MgScAlO4 in No. 160; HSE06; calculated min. direct gap: 6.12 eV
Cs3IrF6 in No. 12; HSE06; calculated min. direct gap: 4.74 eV
WMoO6 in P-1; HSE06; calculated min. direct gap: 2.91 eV
NaGaIBr in No. 63; r2SCAN+rVV10; calculated min. direct gap: 2.22 eV
K3IrCl6 in No. 163; r2SCAN; calculated min. direct gap: 2.61 eV
potassium bifluoride (KHF2) in No. 58; r2SCAN+rVV10; calculated min. direct gap: 7.65 eV
RaHfS3 in No. 221; HSE06; calculated min. direct gap: 1.87 eV
BaMgH4 in Cmcm; HSE06; calculated min. direct gap: 3.54 eV
baddeleyite-type niobium oxynitride; HSE06; calculated min. direct gap: 2.86 eV [measured: NbON (P21/c): band gap = 2.1 eV (film)]
Y3O4Cl in No. 123; r2SCAN; calculated min. direct gap: 2.64 eV
Ag2TiO3 in C2/m; HSE06; calculated min. direct gap: 2.45 eV
beta-sulfur trioxide in No. 14; HSE06; calculated min. direct gap: 7.59 eV
Cs2LiScBr6 in No. 164; HSE06; calculated min. direct gap: 4.45 eV
CuAlSnTe4 in No. 82; HSE06; calculated min. direct gap: 1.07 eV
iron pyrite (FeS2); HSE06; calculated min. direct gap: 2.18 eV
KPaO3 in Pm-3m; HSE06; calculated min. direct gap: 5.36 eV
orthorhombic germanium selenide; HSE06; calculated min. direct gap: 0.98 eV [measured: smallest direct gap = 1.15 eV (single crystal, room-temperature absorption)]
BaCaSbH in P4/nmm; HSE06; calculated min. direct gap: 1.19 eV
ordered CuI0.5Br0.5 in No. 129; HSE06; calculated min. direct gap: 2.32 eV
Tl2PdCl4 in No. 123; HSE06; calculated min. direct gap: 2.70 eV
ZrS2Cl2 in No. 12; HSE06+D3; calculated min. direct gap: 2.27 eV; volumetric mass density: 3.36 g cm⁻³; energy relative to the most stable decomposition products: -4 meV/atom
Ra3MgS3Br2 in No. 193; r2SCAN; calculated min. direct gap: 3.26 eV
TlBi2CuSe4 in No. 160; HSE06; calculated min. direct gap: 0.76 eV
lithium aluminate (LiAlO2) in No. 186; r2SCAN; calculated min. direct gap: 7.49 eV